Calculated properties

When CaRuCuSi2 [I-4m2] is calculated with DFT-PBEsol, the average volume per atom is 16.0 Å3/atom.

When SrIn2SnO6 [R3] is calculated with DFT-r2SCAN, the average volume per atom is 13.6 Å3/atom.

When InB₃AsSb₃ [P3m1] is calculated with DFT (LDA), the average volume per atom is 19.5 Å3/atom.

We ran DFT-r2SCAN on BiBa₂SbO₆ [R-3] and found that its average volume per atom is 15.7 Å3/atom. In the lab, it shows a volume of 15.66 Å³/atom (diffraction).

When antiperovskite ZnCo₃C is calculated with DFT-HSE06 (remark: doubtful), the average volume per atom is 11.1 Å3/atom.

When AlRuMn [P4/nmm] is calculated with DFT-r2SCAN, the average volume per atom is 12.4 Å3/atom.

We ran DFT (LDA) on Zn₂PdY₃ [P-3m1] and found that its average volume per atom is 20.7 Å3/atom.

We ran r²SCAN+SOC on CuLaAl [P4/nmm] and found that its average volume per atom is 21.3 Å3/atom.